DFT results

## BaCaTi$_2$O$_6$ (P4/mmm), uniaxial strain ε = +2.25% along [100]
rigid-ion Morse (force field) results
atomic volume: 12.2 Å³/atom

## Ca$_3$Ga$_8$ (Immm), +2% biaxial strain parallel to (001), zero out-of-plane strain
PBEsol results
density of electronic states g(E) within roughly 0.4 eV on either side of the Fermi level: 0.362 states/eV per atom
energy relative to the unstrained structure: 6.464 meV/atom
mean in-plane stress (negative in compression): 2.229 GPa

## Pb$_2$FeBiO$_6$ (Fm$\bar{3}$m)
PBEsol results
remark: not the ground state
atomic volume: 13.5 Å³/atom

## InGaNSb (Pm)
PET-OMat-S (machine-learned potential) results
G$_H$: 13.85 GPa
Young's modulus (Voigt–Reuss–Hill average): 36.20 GPa

## IrNiSi (Amm2)
RPBE results
calculated E$_g$: 0.00 eV

## MnFe$_2$ (Fmmm)
MEAM (force field) results
G$_H$: 74.23 GPa
Young's modulus (Voigt–Reuss–Hill average): 193.1 GPa
polycrystalline Poisson's ratio ν (Hill average): 0.301
longitudinal sound velocity v$_l$ (polycrystalline): 5.797 km/s
v$_t$ (polycrystal): 3.094 km/s
Debye temperature from elastic constants: 450.8 K

## SiGe (P3m1), +3% biaxial strain parallel to (0001), zero out-of-plane strain
HSE06 results
calculated E$_g$: 0.64 eV
lab value: Si0.5Ge0.5 (alloy, amorphous): optical gap 1.45 eV (film, hydrogenated a-Si,Ge:H, about 50 at.% Ge, glow discharge, Tauc plot)

## CaTiO3 (R-3)
PBE results
atomic volume: 12.4 Å³/atom
lab value: CaTiO3 (Pnma): volume 11.18 Å³/atom (diffraction)

## delafossite CuScO2 (R-3m)
r2SCAN results
atomic volume: 12.7 Å³/atom
lab value: volume 12.75 Å³/atom (diffraction)

## HfTi3O8 (C222), +1.5% uniaxial strain along [100]
PBEsol results
remark: doubtful
direction-averaged hole mass m$_h$ (harmonic mean): 2.302 m_e

## B1 ZnTe
PET-OMat-S (machine-learned potential) results
atomic volume: 24.2 Å³/atom
lab value: ZnTe (F-43m): volume 28.08 Å³/atom (diffraction)

## HfSSe (P3m1)
PBE+D3(BJ) results
atomic volume: 22.9 Å³/atom

## Sn2S3Se (Cm)
GW (G0W0 from PBE) results
calculated direct gap E$_g$,dir: 1.820 eV

## Ga3AlN4 (Amm2), +2% uniaxial strain along [010]
PBEsol results
direction-averaged hole mass m$_h$ (harmonic mean): 0.439 m_e
energy relative to the unstrained structure: 3.740 meV/atom
uniaxial stress (tension positive): 5.443 GPa

## SnGe (P63mc), -1.6% uniaxial strain along [11-20]
r2SCAN results
atomic volume: 28.5 Å³/atom

## body-centered cubic Na
PBEsol results
atomic volume: 36.3 Å³/atom
lab value: volume 39.49 Å³/atom (293 K, diffraction)

## B20 MnSi (P2$_1$3), +3% (111) biaxial strain
AM05 results
net magnetization: 0.49 μB per atom
lab value: unstrained MnSi (cubic B20, P213): saturation moment per atom 0.2 μB (single crystal, SQUID magnetometry)

## Na$_2$V$_2$O$_3$F$_2$ (C2/m)
r2SCAN results
maximum local spin moment: 1.750 μB

## Cu$_3$Ag$_3$Sn$_2$ (Pmm2), +1% (001) biaxial strain
PET-OMAD-S (machine-learned potential) results
atomic volume: 16.2 Å³/atom

## Cd$_4$Se$_3$Te (P3m1), uniaxial strain ε = +3% along [0001]
LDA results
lowest optical phonon frequency at Γ (imaginary shown as negative): 25.65 1/cm

## La$_2$FeAlO$_6$ (P4/mmm)
MACE-MPA-0 (machine-learned potential) results
atomic volume: 11.7 Å³/atom

## MoSiC$_2$ (P6$_3$mc), +2% biaxial strain parallel to (10$\bar{1}$0), zero out-of-plane strain
PBEsol results
density of electronic states g(E) within roughly 0.2 eV on either side of the Fermi level: 0.359 states/eV per atom
energy relative to the unstrained structure: 14.70 meV/atom
mean in-plane stress (negative in compression): 9.916 GPa

## CdNiPCl (I$\bar{4}$m2)
RPBE results
calculated E$_g$: 0.00 eV

## SnGeTe$_2$ (Cm)
revPBE results
remark: without LO-TO splitting
ω$_{max}$(Γ): 154 1/cm

## Al$_4$SbPS$_3$ (P$\bar{6}$m2)
PBE+D3(BJ) results
atomic volume: 20.4 Å³/atom

## GeSiO4 (Cmmm)
PBE+D3+SOC results
calculated E$_g$: 2.49 eV

## GaAl2N3 (P3m1)
PBE results
lowest optical phonon frequency at Γ (imaginary shown as negative): 163.4 1/cm

## CuCoOS (Cm)
PET-OMat-S (machine-learned potential) results
bulk elastic modulus: 103 GPa

## NbMoSe3Te (P3m1)
optB88-vdW results
density of electronic states g(E) within roughly 0.2 eV on either side of the Fermi level: 0.584 states/eV per atom

## MgZn$_4$O$_5$ (R3m), at a pressure of 20 GPa
PBE results
direction-averaged hole mass m$_h$ (harmonic mean): 0.611 m_e

## NaLaHf$_2$O$_6$ (Cmmm)
r2SCAN results
heat of formation: -3.48 eV/atom

## WMoSe$_4$ (P$\bar{6}$m2), uniaxial strain ε = -2.25% along [0001]
PBE+D3(BJ) results
lattice parameter a: 3.285 Å
unit-cell parameter c: 12.47 Å
theoretical density: 8.489 g cm⁻³
avg. NN distance r$_{NN}$: 2.529 Å
minimum distance from Mo to its nearest neighbors: 2.525 Å
maximum first-shell bond length around molybdenum: 2.525 Å